We ran rev-vdW-DF2 on a neutral Ti vacancy (VTi) in tetragonal ordered TiTa0.5Nb0.5C2 (I4/mmm) (32-atom supercell) and found that its density of states within about 0.4 eV of the Fermi energy is 0.291 states/eV per atom.
When a nanosheet of orthorhombic AuInTe2 (Pccm) (1L) is calculated with PBEsol+D4, the ionisation energy is 5.45 eV.
We ran TM on tetragonal YCo2Ga2 (P4/nmm) (remark: doubtful: it includes the strain energy of another functional's geometry) and found that its E_form is -0.41 eV per atom.
When tetragonal CaAgAsO4 (100) (I-4) (13.9 Å thick film) is calculated with HSE06 hybrid DFT, the calculated minimum direct band gap is 3.308 eV.
We ran r2SCAN meta-GGA on a Ru atom occupying a Fe lattice site (RuFe) in orthorhombic ScFeIn5 (Pmmm) (1-in-4 replacement) and found that its density of states within about 0.4 eV of the Fermi energy is 0.416 states/eV per atom, its degree of spin polarisation around EF is -6.56 %, its net spin magnetisation per cell is 1.25 Bohr magnetons and its maximum local spin moment is 2.590 Bohr magnetons.
We ran r2SCAN+SOC on a neutral C vacancy (next to 2 Si and 2 Ta) in TaSiC2 (P-4m2) (32-atom cell, from the pure elements) and found that its formation enthalpy is 2.13 eV.
Experiment gives the (110) surface of ZnTe (F-43m) an ionisation energy of 5.76 eV ((110) face). We ran DFT-LDA on cubic ZnTe (110) (8.6 Å thick film) and found that its ionisation energy is 5.25 eV.
We ran mTASK on trigonal ordered Si0.5Sn0.5 (10-10) (P-3m1) (hydrogen-terminated film, 14.7 Å thick) and found that its E_vac − E_CBM is 3.19 eV.
We ran r2SCAN meta-GGA on trigonal Hf3NbAl2 (P-3m1) and found that its length of lattice vector a is 4.794 angstrom, its lattice parameter c is 5.747 angstrom, its ρ_calc is 9.907 g cm⁻³, its mean NN distance is 2.814 angstrom and its shortest nearest-neighbor distance is 2.785 angstrom.
When a Zn atom occupying a Cu lattice site (ZnCu) in trigonal Pd7Cu2 (P-31m) (doped with 16.7% zinc) is calculated with AM05, the density of states within about 0.4 eV of the Fermi energy is 1.198 states/eV per atom.
When a Hf atom occupying a Nb lattice site (HfNb) in hexagonal Nb2Cu3Al (P63/mmc) (1-in-12 replacement) is calculated with HSE06 hybrid DFT, the substitution energy E_sub is -0.35 eV.
We ran DFT (PBEsol) on the (10-11) surface of Mn3Sb2 (R-3m) (17.9 Å film) (remark: doubtful) and found that its net magnetization is 0.73 μB per atom.